Computed values

4H-SiC in P63mc, at 7.5 GPa by GW (G0W0 from PBEsol) → calculated band gap 3.16 eV; vs experiment: SiC (4H, P63mc) at ambient pressure: band gap 3.26 eV (indirect)
GaAlBi₂ in #26 by PBE+D3 (remark: doubtful) → density of states within about 0.2 eV of the Fermi level 0.042 states/eV per atom
demicheleite-(Cl) (BiSCl), ε = +4.5% along [001], all other strain components zero by PBE+D3(BJ) → energy relative to the unstrained cell 3.048 meV/atom, uniaxial stress, positive in tension 0.875 GPa
alpha-Zr in P63/mmc, -1.5% biaxial strain in the (10-10) plane by r²SCAN → volume 23.1 Å³/atom; vs experiment: unstrained Zr (P63/mmc): volume 23.28 Å³/atom (diffraction)
Ge₂BiSbS₅ in #160, +3% [1-100] uniaxial strain by rev-vdW-DF2 → volume 23.7 Å³/atom
L12 Pt₃In, ε_biax = -0.8% in the (111) plane by r²SCAN → calculated band gap 0.00 eV; vs experiment: unstrained Pt3In (Cu3Au type, Pm-3m): band gap 0 eV (a metal, no gap)
NbTa₃O₈ in #8 by PBE → density of states within about 0.4 eV of the Fermi level 0.277 states/eV per atom
Sn₃PtSe₈ in #164, ε_biax = -1% in the (0001) plane by rev-vdW-DF2 → energy relative to the unstrained cell 1.874 meV/atom, mean in-plane stress, positive in tension -1.225 GPa
Zr₄Al₃ in #191, ε_biax = +1.2% in the (0001) plane by r²SCAN → volume 20.0 Å³/atom
RuO₂ in #141 by WC (remark: doubtful: it includes the strain energy of another functional's geometry) → energy of formation -0.90 eV/atom; vs experiment: RuO2 (P42/mnm): formation enthalpy -313.5 kJ/mol (298.15 K, solid-electrolyte emf with measured heat capacities)
TiWO5 in Pmn21, at 10 GPa by r²SCAN → longest distance from Ti to its first shell of neighbours 1.696 Å, change in volume -5.531 %
hexagonal La2O3 in P-3m1, -2.4% biaxial strain in the (0001) plane by PBE+D3(BJ) (remark: without LO-TO splitting) → top optical phonon 442 cm-1; vs experiment: unstrained La2O3 (P-3m1): highest zone-centre phonon 408 cm⁻¹ (single crystal, Raman spectroscopy)
Sr₂PbHf₃O₉ in #123, sheared by +3.6% between the [100] and [001] axes by PBE → mean electron mass 0.80 m_e
BaSrIrO4 in I4mm by LDA (remark: doubtful) → largest spin moment on one atom 0.000 μB
WPtS₂Se₂ in #10 by PET-OMAD-S (machine-learned potential) (remark: doubtful: it includes the strain energy of another functional's geometry) → energy of formation -0.27 eV/atom
WReO₆ in #123, under 4 GPa pressure by PBEsol → density of states within about 0.2 eV of the Fermi level 0.162 states/eV per atom
Ag3Co3MnO8 in R-3m by PBE+U → volume 11.3 Å³/atom
InAlSb2 in P-4m2 by SCAN → mean electron mass 0.05 m_e
C15 YAl₂, under 1 GPa pressure by r²SCAN → lattice constant a 7.820 Å, density 3.968 g/cm³, mean distance to the nearest neighbour 2.924 Å, shortest distance from Y to its first shell of neighbours 3.242 Å, longest distance from Y to its first shell of neighbours 3.386 Å, change in volume -1.135 %; vs experiment: YAl2 (Fd-3m) at ambient pressure: a = 7.857 Å, density 3.933 g/cm³ (X-ray density)
Ru₂CoNi in #225, under 6 GPa pressure by PET-OMat-S (machine-learned potential) → volume 12.1 Å³/atom
NiCo₂SiGe in #187, ε_biax = -3% in the (0001) plane by PBE → volume 11.9 Å³/atom
K₄AgAuSbAs in #8 by PBEsol → lattice constant a 7.879 Å, lattice constant b 10.19 Å, lattice constant c 6.163 Å, density 4.416 g/cm³, mean distance to the nearest neighbour 2.981 Å, β of the conventional cell 90.51 °
InB₃N₄ in #44, under 3 GPa pressure by rVV10 → lattice constant a 2.686 Å, lattice constant b 12.49 Å, lattice constant c 5.168 Å, density 3.893 g/cm³, mean distance to the nearest neighbour 1.524 Å, mean distance from the In site to its 3 nearest neighbours 1.902 Å
KPdIn in F-43m, at 1.5 GPa by LDA → density of states within about 0.2 eV of the Fermi level 0.515 states/eV per atom